Simulation summary

PBEsol, with faces that a learned potential relaxed and DFT didn't predicts that GeTa2O6 (space group No. 15) has an E_form of a 5 nm particle from MLFF-relaxed slabs not re-relaxed in DFT of -2.445 eV atom⁻¹.
r2SCAN predicts that the (100) surface of B-Ta2O5 (space group C2/c) has a specific surface energy of 1.02 J/m².
r²SCANh predicts that the thallium silver indium sulfide TlAg2InS4 (space group No. 82) has a calculated direct band gap of 0.87 eV, a bandgap calculated with spin–orbit coupling (SOC) of 0.87 eV, a crystallographic density Dx of 5.49 g cm⁻³ and a decomposition energy ΔEd (compound minus competing phases) of 1 meV atom⁻¹.
r2SCAN gives L10 MnIr (space group P4/mmm) a bulk modulus B0 of 225 GPa.
r2SCAN gives TiCrIn5 (space group Cmmm) an average volume per atom of 21.7 Å^3/atom.
r²SCAN+rVV10 gives CuInAsO3I (space group No. 2) an average volume per atom of 18.7 Å^3/atom.
r2SCAN predicts that Ga9Ge2SiBiAs5 (space group P3m1) has a net magnetic moment μ of 0.00 μB/atom.
r2SCAN gives the zirconium aluminum nitride Zr12Al3N4 (space group No. 25) an average volume per atom of 18.0 Å^3/atom.
PBEsol predicts that Zr3C2As2 (space group No. 166) has a shear modulus G of 113 GPa and a modulus of elasticity in tension of 277 GPa.
r²SCAN, against HSE06's band edges predicts that Sb replacing Te (Sb_Te) in K2CuNbOTe3 (space group No. 14) has an energy of the defect's acceptor level (E_VBM = 0) of 1.24 eV and a depth of the deepest CTL from the closest band edge of 0.83 eV.
r2SCAN predicts that a (011) slab of Ta2NiRhBe2 intermetallic (space group No. 63) (ISPIN = 1) has a specific surface energy of 2.44 J/m².
optB86b-vdW gives the bismuth tin selenide BiSn5Se6 (space group No. 11) a crystallographic density Dx of 6.55 g cm⁻³, a decomposition energy ΔEd (compound minus competing phases) of 34 meV atom⁻¹ and a DOS at the Fermi level of 0.25 per eV per atom.
r2SCAN gives Na2USiO6 (space group No. 11) an average volume per atom of 14.2 Å^3/atom. In the lab, Na2USiO6 (I41/acd) shows a volume of 13.52 Å³/atom (diffraction).
r2SCAN predicts that a (111) slab of manganese cobalt boride MnCoB2 (space group No. 38) has a specific surface energy of 1.98 J/m².
r²SCAN+U gives the (100) orthorhombic LaFeO3 surface (space group No. 62) a specific surface energy of 1.21 J/m².
r2SCAN predicts that ZnTi2O4 (space group R3m) has a crystallographic density Dx of 4.93 g cm⁻³, a decomposition energy ΔEd (compound minus competing phases) of 118 meV atom⁻¹, a cohesive energy of 5.91 eV atom⁻¹ and a DOS at the Fermi level of 0.32 per eV per atom.